At the r²SCAN+rVV10 level, hexagonal FeGe (P6/mmm) shows a spin magnetic moment μ_S on the iron atom of 2.30 μ_B. As measured, it has an ordered moment of 1.7 μB (hexagonal, for Fe, neutron diffraction).
According to revPBE, PbCl2-type S2Th (Pnma, No. 62) has an average volume per atom of 23.0 A^3/atom. In experiments on it, the volume is 22.25 Å³/atom (diffraction).
According to revTPSS, tetragonal AgAlTe2 (I-42d, No. 122) has a ΔH_f of -0.26 eV atom⁻¹.
According to HSEsol, xenotime O4PTm (remark: 4f levels left out) has a calculated electronic band gap of 8.20 eV.
At the r²SCAN+rVV10, corrected for spin-orbit coupling level, orthorhombic AgI2O8V (Pccn, No. 56) shows a ΔH_f of -0.96 eV atom⁻¹.
According to BLYP, monoclinic S3Ti (P21/m, No. 11) (remark: it relaxed far from the starting structure) has a lattice constant a of 5.202 angstrom, a b of 3.489 angstrom, a unit cell dimension c of 14.203 angstrom and a lattice angle β of 92.08 degrees. When it is measured, a = 4.948, b = 3.379, c = 8.748 Å (single crystal, single-crystal X-ray diffraction, on the paper's own axes).
According to r²SCAN-L, α-Si3Ta5 (I4/mcm, No. 140) has an average volume per atom of 15.9 A^3/atom. Experimentally, it has a volume of 15.44 Å³/atom (diffraction).
At the PBEsol level, hexagonal IrSi3 (P63mc, No. 186) shows a lattice constant a of 4.745 angstrom and a unit cell dimension c of 6.292 angstrom. In experiments on it, a = 4.354, c = 6.628 Å (hexagonal).
At the optB88-vdW level, vaesite (NiS2) shows a ΔH_f of -0.34 eV atom⁻¹. Experimentally, it has a formation enthalpy of -131.38 kJ/mol (298 K).
According to PET-OMat (a learned potential that was trained on PBE), at its own relaxed structure and not DFT's, cubic AlAu2Hf (Fm-3m, No. 225) has an average volume per atom of 18.0 A^3/atom.
According to PBEsol, Cs3Bi2Br9 (P-3m1) has an average volume per atom of 38.0 A^3/atom. Experimentally, it has a volume of 38.79 Å³/atom (diffraction).
According to revPBE+D3, orthorhombic GdS3Sc (Pnma, No. 62) has a spin magnetic moment μ_S on the gadolinium atom of 6.88 μ_B.
According to PET-OMAD, harmonic, on a structure that the potential relaxed and DFT didn't, rutile F2Mg (P42/mnm, No. 136) (remark: without LO-TO splitting) has an ω_max(Γ) of 500 1/cm. In experiments on it, the highest zone-centre phonon is 515 cm⁻¹ (polarized Raman scattering at room temperature).
At the PBE0 level, rock-salt SSr (Fm-3m, No. 225) shows a NAC-corrected ω_max at Γ of 289 1/cm and a ν_LO(Γ) of 289 1/cm. In experiments on SSr (Fm-3m), the zone-centre LO phonon is 282 cm⁻¹.
At the AM05 level, Heusler Pd2TiSn (Fm-3m) shows a magnetization M of 0.00 μ_B/atom.
According to vdW-DF2, trigonal CaI2 (P-3m1, No. 164) has a ΔH_f of -1.74 eV atom⁻¹. In the lab, it shows a formation enthalpy of -535 kJ/mol (298 K).
At the HSE06 with spin-orbit coupling level, monoclinic B5CdK3O10 (P21/c, No. 14) (geometry optimized with r2SCAN) shows a calculated lowest direct bandgap of 5.72 eV.
According to LDA, tetragonal Nd10OSe14 (I41/acd, No. 142) (remark: 4f levels left out) has a calculated electronic band gap of 1.25 eV.
According to rev-vdW-DF2, zinc-blende CdTe (F-43m, No. 216) has a calculated electronic band gap of 0.52 eV. Measurements on it find a band gap of 1.56 eV (0 K).
At the rev-vdW-DF2 level, rhombohedral BiS2Tl (R-3m, No. 166) shows a ΔH_f of -0.47 eV atom⁻¹.
According to LDA, α-Sn (Fd-3m) has an aggregate shear modulus of 23.6 GPa, an E (polycrystalline average) of 60.3 GPa, a polycrystalline Poisson's ratio ν of 0.276, a C11 of 66.9 GPa, a C12 of 34.0 GPa and a C13 of 34.0 GPa. In the lab, it shows a C11 of 70 GPa (inelastic neutron scattering data) and a C12 of 29 GPa (diamond). In the lab, Sn (I41/amd) shows a shear modulus of 18.4 GPa (cast) and a Poisson's ratio of 0.36. In the lab, Sn (β, I41/amd) shows a Young's modulus of 50 GPa (298 K).
At the HSE06+D3 level, zircon-type GdO4V shows a calculated electronic band gap of 4.65 eV.
At the LAK level, corundum-type O3V2 (R-3c, No. 167) shows a lattice constant a of 5.061 angstrom and a unit cell dimension c of 14.007 angstrom. As measured, it has a = 4.955 Å (corundum).
At the PBE level, orthorhombic Ba3Ho2P4S16 (Pbcn, No. 60) shows an average volume per atom of 25.8 A^3/atom. In the lab, it shows a volume of 24.58 Å³/atom (293 K, diffraction).
According to PBE+U, zircon-type EuO4V has a ΔH_f of -2.89 eV atom⁻¹.
At the HSEsol level, 3C-CSi shows an aggregate shear modulus of 203 GPa, an E (polycrystalline average) of 474 GPa, a polycrystalline Poisson's ratio ν of 0.168, a C11 of 421 GPa, a C12 of 147 GPa and a C13 of 147 GPa. As measured, it has a shear modulus of 191 GPa (β), a Young's modulus of 450 GPa (polycrystal, CVD, average of commercial grades), a Poisson's ratio of 0.17 (3C, 298 K, isotropic aggregate average from single-crystal elastic constants), a C11 of 399 GPa (3C, Brillouin spectroscopy) and a C12 of 142 GPa (zinc blende (3C, beta), quoted earlier experiment).
At the SCAN level, hexagonal Laves phase Os2Y shows a ΔH_f of -0.41 eV atom⁻¹. When it is measured, the formation enthalpy is -74.4 kJ/mol (powder, direct synthesis calorimetry at 1473 K).
At the r²SCAN0 level, hexagonal Al2Be3O18Si6 (P6/mcc, No. 192) (remark: of the electrons alone, at long wavelengths) shows an optical refractive index of 1.53 and an optical birefringence of 0.00171. In experiments on Al2Be3O18Si6 (P6/mcc), the refractive index is 1.579 (beryl, at 589 nm) and the size of the birefringence is 0.006 (beryl, aquamarine and emerald).
According to r²SCANh, orthorhombic Cu2MgS4Si (Pmn21, No. 31) has an average volume per atom of 18.7 A^3/atom. Experiment gives it a volume of 18.83 Å³/atom (293 K, diffraction).
At the r²SCAN+rVV10, corrected for spin-orbit coupling level, honeycomb IrNa2O3 shows a ΔH_f of -1.43 eV atom⁻¹.
At the r²SCAN+D3 level, Cu2CdSiS4 (Pmn21) shows a lattice constant a of 7.569 angstrom, a b of 6.397 angstrom and a unit cell dimension c of 6.208 angstrom. Measurements on it find a = 7.6, b = 6.48, c = 6.25 Å (diffraction, on the paper's own axes).
At the AM05 level, antiferroelectric orthorhombic NaNbO3 (Pbcm, No. 57) shows a lattice constant a of 5.522 angstrom, a b of 5.589 angstrom and a unit cell dimension c of 15.510 angstrom. Measurements on it find a = 3.898 Å (perovskite, on the paper's own axes).